Computed values

Formula  Space group  System  Theory  Remark  Result  experiment
cubic barium tin oxide  -  -  GGA-PBE  without LO-TO splitting  top optical phonon 564 cm⁻¹  highest zone-centre phonon 723 cm⁻¹ (cubic perovskite, single crystal, LO3 mode, flux-grown, far-IR spectroscopy)
trigonal Te  P3221  -  r²SCAN  -  elastic constant C33 60.32 GPa; elastic constant C44 24.15 GPa; Poisson's ratio (Hill average) 0.218; longitudinal speed of sound in a polycrystal 2.319 km/s; transverse speed of sound in a polycrystal 1.393 km/s; elastic Debye temperature 138.7 K  C33 70.8 GPa (single crystal), C44 30.94 GPa (single crystal), Poisson's ratio 0.33 (hexagonal), longitudinal speed of sound 2610 m/s, or 2.61 km/s, transverse speed of sound 1.41 km/s (polycrystal, 98% dense, ultrasonic pulse-echo), Debye temperature 153 K (trigonal)
ruthenium cobalt nickel silicide RuCo₂NiSi₈  R3m, No. 160  -1% equibiaxial strain in (101̄0)  PET-OMat-S (machine-learned potential)  -  energy relative to the unstrained cell 1.582 meV/atom; mean in-plane stress, positive in tension -1.886 GPa  -
NdS  Fm-3m  -  GGA-PBEsol  -  net moment 1.81 μB per atom  -
bcc iron  -  -  GGA-PBEsol  -  elastic constant C12 171.8 GPa; elastic constant C44 124.8 GPa; largest spin moment on one atom 2.111 μB; Poisson's ratio (Hill average) 0.301; longitudinal speed of sound in a polycrystal 6.474 km/s; transverse speed of sound in a polycrystal 3.457 km/s  C12 141 GPa (α, bcc, single crystal, 298 K), C44 116.4 GPa (bcc, single crystal, 298 K), ordered moment 2.18 μB (for Fe, spin moment, 3d plus 4s, neutron diffraction), Poisson's ratio 0.29 (α, 298 K), longitudinal speed of sound 5950 m/s (298 K, electrolytic iron), transverse speed of sound 3.226 km/s (bcc, polycrystal)
ordered In₀.₇₅Ga₀.₂₅Se₀.₅S₀.₅  P3m1, No. 156  -3% equibiaxial strain in (0001)  PBE+D3(BJ)  -  lowest optical phonon at the zone centre (negative if imaginary) 17.31 cm⁻¹  -
ordered In₀.₅Ga₀.₅S₀.₇₅Se₀.₂₅  Pm, No. 6  -  GGA-PBEsol  doubtful: it includes the strain energy of another functional's geometry  energy of formation -0.51 eV per atom  -
ordered Sn₀.₂Si₀.₈C  P3m1, No. 156  -  GW (G0W0 from PBE)  -  computed smallest direct gap 3.361 eV  -
Si₂GeO₆  C222, No. 21  -2% equibiaxial strain in (001)  GLLB-SC  -  computed band gap 8.14 eV  -
ordered InP₀.₅As₀.₅  P3m1, No. 156  ε_[0001] = -1%, uniaxial  DFT-LDA  -  lowest optical phonon at the zone centre (negative if imaginary) 42.50 cm⁻¹  -
Ca₂H₃PO₆  P6̄2m, No. 189  ε_[0001] = +3.6%, uniaxial  r²SCAN  -  computed smallest direct gap 2.133 eV  -
CaLaPd4As4  C2/m  -  SevenNet-l3i5 (machine-learned potential)  -  bulk modulus 94 GPa  -